First-principles data

We ran rSCAN on Li2Mn3SbO8 (space group No. 12) and found that its largest atomic spin magnetic moment is 3.721 μB. We ran r²SCAN on SiC (space group No. 15) (remark: doubtful: the cells may differ in a second way, such as a distortion that only some of them made, so their differences needn't come from the stated change) and found that its formation energy from the elements is 0.60 eV per atom. When SiC (3C, F-43m) is measured, the formation enthalpy is -62.7 kJ/mol (298 K). We ran PBE+D3(BJ) on ordered InSe0.75S0.25 (space group No. 156) and found that its direction-averaged hole mass mh (harmonic mean) is 0.130 m0, its VRH shear modulus G is 15.06 GPa, its E_VRH is 38.28 GPa, its C11 is 64.95 GPa and its C12 is 22.81 GPa. When ScMn2OsB4 (space group No. 63) is calculated with PBE, the formation energy from the elements is -0.42 eV per atom. We ran MACE-MPA-0 (machine-learned potential) on ordered In0.75Ga0.25S (space group No. 65) (using the In3GaSe4 cell parameters) (remark: without LO-TO splitting) and found that its highest-frequency Γ mode without LO–TO splitting is 178 cm-1. We ran r²SCAN on cubic WO3 and found that its atomic volume is 13.7 Å³ per atom. As measured, WO3 (P21/c) has a volume of 13.22 Å³/atom (diffraction). We ran PBEsol on ordered MgS0.5Se0.5 (space group No. 115) ((001) in-plane biaxial strain of +2%, no out-of-plane cell relaxation) (remark: without LO-TO splitting) and found that its highest-frequency Γ mode without LO–TO splitting is 308 cm-1. We ran PBE+U on K2V9O19 (space group No. 12) and found that its net magnetic moment μ is 0.30 μB per atom. When VPtSi (space group No. 189) is calculated with r²SCAN+rVV10 (remark: not the ground state; doubtful: it includes the strain energy of another functional's geometry), the formation energy from the elements is -0.72 eV per atom. When NbW2MoS8 (space group P3m1) is calculated with GFN1-xTB (tight binding), the bulk modulus K is 58 GPa. We ran rigid-ion Morse (force field) on Sr2ZrTiO6 (space group No. 38) (remark: doubtful) and found that its softest optical mode frequency at q = 0 (negative if unstable) is 93.21 cm-1. When Li2NbOsO6 (space group No. 146) ((0001) in-plane biaxial strain of -2.4%, no out-of-plane cell relaxation) is calculated with PBE (remark: doubtful), the DOS near EF (about ±0.2 eV) is 0.357 states/eV per atom.